[r²SCAN+U] LiCrO2 (lithium chromite) [Cmc21, no. 36]: largest atomic moment = 2.40 μB, magnetisation = 0.00 T, lead of parallel spins over the best other order = -56 meV per magnetic atom [lab value: LiCrO2 (R-3m): ordered moment 2.68 μB (for Cr, neutron diffraction)]